Simulation summary

At the RPBE level, a (11-20)-oriented surface of WC-type TaC (d$_{slab}$ = 9.1 Å) shows an electron work function of 3.52 eV. In the lab, TaC (Fm-3m) shows a work function of 3.93 eV (298 K).

At the r2SCAN+rVV10 level, a (10-10)-oriented surface of CoNi$_2$Al$_3$ in P-3m1 (d$_{slab}$ = 14.0 Å) shows an electron work function of 4.51 eV.

According to DFT-PBEsol, a (001)-oriented surface of rock-salt HfN (d$_{slab}$ = 20.4 Å) has an electron work function of 2.38 eV. When HfN (Fm-3m) is measured, the work function is 3.7 eV.

At the DFT (LDA) level, a (110)-oriented surface of Ru$_3$Ni in Cmc2$_1$ (d$_{slab}$ = 13.5 Å) shows an electron work function of 4.80 eV.

According to DFT-PBEsol, a (001)-oriented surface of pyrite PtP$_2$ (d$_{slab}$ = 8.6 Å) has an electron work function of 5.28 eV.

At the DFT-PBEsol level, the (110) surface of Li2ScAg2 in C2/m (6.9 Å film) shows an electron work function of 2.89 eV.

According to WC, the (100) surface of TiNbO4 in I-4m2 (5.9 Å film) has an electron work function of 3.76 eV.

At the DFT-r2SCAN level, a 2D slab of TiVTe$_4$ (remark: doubtful) shows an electron work function of 4.89 eV.

At the DFT (LDA) level, a (110) film of CdO (about 14 Å thick, with Cu for the outermost Cd) shows an electron work function of 5.96 eV.

According to DFT-PBEsol, the (11-20) surface of NiCoO2 in R-3m (4.2 Å film) has an electron work function of 4.70 eV.

At the RPBE level, the (0001) surface of 4H-Ag in P63/mmc (7.2 Å film) shows an electron work function of 4.26 eV. In experiments on Ag (phase not stated), the work function is 4.64 eV (one particular crystal face).

According to DFT (LDA), a (010)-oriented surface of YNiC$_2$ in Amm2 (d$_{slab}$ = 9.0 Å) has an electron work function of 4.51 eV.

According to vdW-DF-C09, a 2D slab of ZrMo$_3$Se$_3$Te$_5$ in Pm (number of layers: 1) (remark: doubtful) has an electron work function of 5.41 eV.

At the AM05 level, a (010)-oriented surface of Mn$_2$PAs in Pmc2$_1$ (d$_{slab}$ = 17.7 Å) shows an electron work function of 3.37 eV.

At the DFT-PBEsol level, a thin (110)-oriented layer of TaAl (~12 Å slab cut parallel to {100} of the cubic parent structure, with Co occupying the outermost Al sites) shows an electron work function of 4.17 eV.

At the DFT-PBEsol level, a thin (010)-oriented layer of TiIrSi$_2$ (ca. 9 Å thick, in the ordered crystal's own setting, outermost Si sites occupied by Ge) shows an electron work function of 4.61 eV.

At the RPBE level, a (010)-oriented surface of IrTe$_2$ in C2/m (d$_{slab}$ = 8.0 Å) shows an electron work function of 4.67 eV. As measured, IrTe2 (P-3m1) has a work function of 5.3 eV (single crystal, (001) face, 298 K, photoemission secondary-electron edge).

According to DFT-PBE, a (11-20) film of VTaC2 (about 9 Å thick ({110} on the underlying cubic axes), with Mo for the outermost V) has an electron work function of 4.34 eV.

According to DFT-r2SCAN, a (110)-oriented surface of ZrTaC$_2$ in P4/mmm (d$_{slab}$ = 6.9 Å) has an electron work function of 3.26 eV.

According to DFT-PBE, a (100)-oriented surface of WMoN$_2$ in Imm2 (d$_{slab}$ = 8.5 Å) has an electron work function of 4.49 eV.

At the DFT-PBE level, a (110)-oriented surface of NiIn$_4$ in Ccce (d$_{slab}$ = 5.6 Å) shows an electron work function of 4.01 eV.

According to DFT-PBE, a (11-20)-oriented surface of HfMoCN in P3m1 (d$_{slab}$ = 4.5 Å) has an electron work function of 3.82 eV.

According to DFT-PBEsol, a (001)-oriented surface of Mg$_2$Zn in C2/c (d$_{slab}$ = 12.4 Å) has an electron work function of 3.87 eV.

According to DFT-PBEsol, the (11-20) surface of NiCuAl3 in P3m1 (4.1 Å film) has an electron work function of 4.69 eV.

At the DFT-PBE level, the (100) surface of Ti5C2N3 in C2/m (8.7 Å film) shows an electron work function of 4.14 eV.

According to DFT-PBEsol, a (100)-oriented surface of CrB-type CaSi (d$_{slab}$ = 9.0 Å) has an electron work function of 3.50 eV.

According to DFT-PBEsol, a (110)-oriented surface of MnCoNi$_2$ in F-43m (d$_{slab}$ = 5.9 Å) has an electron work function of 4.89 eV.

At the DFT-PBEsol level, a (010)-oriented surface of Pt$_2$GeSi in P2$_1$/m (d$_{slab}$ = 7.3 Å) shows an electron work function of 4.80 eV.

According to DFT-PBEsol, a (100)-oriented surface of ThNi$_2$P$_2$ in P4/nmm (d$_{slab}$ = 6.1 Å) has an electron work function of 4.06 eV.

At the DFT-PBEsol level, a (110)-oriented surface of TiTaO$_4$ in I4$_1$md (d$_{slab}$ = 4.7 Å) shows an electron work function of 4.30 eV.

According to RPBE, a (110)-oriented surface of zinc-blende FeN in F-43m (d$_{slab}$ = 10.3 Å) (remark: doubtful) has an electron work function of 4.94 eV.

According to revPBE, the (0001) surface of beta-MoSi2 in P6222 (8.8 Å film) has an electron work function of 4.03 eV. Experiment gives MoSi2 (I4/mmm) a work function of 4.5 eV.